First-principles data

crystal & symmetry & system & functional & remark & calculated band gap E$_{g}$ [eV] & experimental value \\
\hline
GeSn$_{3}$O$_{4}$ & P4mm, #99 & - & r²SCAN & - & 0.4 & - \\
HfZrN$_{2}$ & P-3m1, #164 & uniaxial strain ∥ [11-20]: -1.5% & GGA-PBEsol & - & 0.0 & - \\
GeSiO$_{4}$ & Imm2, #44 & P = 2.5 GPa & r²SCAN & - & 5.0 & - \\
PbTiO$_{2}$S & Pmm2, #25 & P = 3 GPa & HSE06 & - & 1.2 & - \\
NaLiAl$_{2}$O$_{4}$ & C2/m, #12 & - & HSE06@PBE & doubtful: the step to a band edge, which was taken from another method's bands, may not hold here & 7.5 & - \\
InAlO$_{3}$ & R3c, #161 & uniaxial ε_[1-100] = +1.5%, ε$_{⊥}$ = 0 & HSE06@PBE & - & 3.9 & - \\
SnGe5N8 & R-3m & at 2 GPa & HSE06@PBE & - & 2.9 & - \\
VNbO$_{4}$ & Pc, #7 & biaxially strained by +1.6% in the (001) plane, cell otherwise fixed & GGA-PBEsol & - & 0.0 & - \\
magnesium plumbide (Mg$_{2}$Pb) & Fm-3m, #225 & uniaxial ε_[110] = +2%, ε$_{⊥}$ = 0 & GGA-PBEsol & - & 0.0 & - \\
Ge$_{3}$Sn & P-3m1, #164 & +0.8% equibiaxial strain in (0001) & PBE0 & doubtful: the step to a band edge, which was taken from another method's bands, may not hold here & 0.6 & - \\
SnGeO$_{2}$ & P4/nmm, #129 & - & vdW-DF-C09 & - & 0.7 & - \\
mercury selenide (HgSe) & Cmcm, #63 & - & LDA & - & 0.0 & HgSe (F-43m): band gap 0.0 eV (zero-gap material) \\
Tl6SiGeF14 & Cmmm & +2.4% biaxial strain in the (100) plane & r²SCAN+rVV10 & - & 3.8 & - \\
wolframite-type ScTaO4 & P2/c & -1.5% biaxial strain in the (001) plane & HSE06 & - & 5.8 & - \\
InGaTe$_{2}$ & P-6m2, #187 & - & HSE06 & doubtful: the step to a band edge, which was taken from another method's bands, may not hold here & 0.7 & - \\
PZT 50/50 (Pb$_{2}$ZrTiO$_{6}$) & Pmm2, #25 & uniaxial ε_[001] = +2%, ε$_{⊥}$ = 0 & LDA & - & 2.2 & - \\
tantalum dioxide (TaO$_{2}$) & I4$_{1}$/amd, #141 & - & SCAN & - & 0.0 & TaO2 (P42/mnm): band gap 0.3 eV (film, spectroscopic ellipsometry) \\
PTaBr$_{8}$ & P2/m, #10 & - & r²SCAN+D3(BJ)-ATM & - & 0.4 & - \\
LiBaP & P-62m, #189 & +1.6% equibiaxial strain in (0001) & GGA-PBEsol & - & 0.7 & - \\
Pb$_{3}$SnO$_{4}$ & Pm, #6 & biaxially strained by +2% in the (001) plane, cell otherwise fixed & HSE06@PBE & - & 2.5 & - \\
GaAl2P3 & P3m1 & on the lattice of GaAl2As3 & GLLB-SC & - & 2.3 & - \\
Y$_{2}$GeSiO$_{7}$ & Cm, #8 & uniaxial strain ∥ [001]: +1.5% & HSE06@PBE & - & 6.3 & - \\
barium titanate (BaTiO$_{3}$) & Amm2, #38 & +3.6% equibiaxial strain in (001) & LDA & - & 2.0 & unstrained BaTiO3 (tetragonal, P4mm): band gap 3.3 eV \\
t-zirconia & - & - & B3LYP & - & 6.0 & band gap 5.8 eV (tetragonal) \\
BaVBi$_{2}$ & I4/mmm, #139 & - & r²SCAN & - & 0.0 & - \\
Hg2SSe & Cm & +0.8% biaxial strain in the (010) plane & LDA & - & 0.0 & - \\
beta-InGaO$_{3}$ & - & uniaxial strain ∥ [010]: -0.5% & revPBE+D3(BJ) & - & 1.8 & unstrained InGaO3 (β-Ga2O3 type, C2/m): band gap 3.3 eV (approximate) \\
Sn$_{2}$Ge$_{2}$SSe$_{3}$ & Pm, #6 & P = 2 GPa & PBE0@PBE & - & 1.2 & - \\
NaCaBr$_{3}$ & Pm-3m, #221 & - & HSE06@PBE & - & 4.1 & - \\
B2TaNbO8 & I-4m2 & - & HSE06@PBE & - & 5.2 & - \\
BaPbSn$_{2}$O$_{6}$ & Amm2, #38 & +1% equibiaxial strain in (001) & r²SCAN & - & 1.6 & - \\
Pb$_{4}$GeSn$_{3}$ & Cm, #8 & - & GGA-PBEsol & - & 0.0 & - \\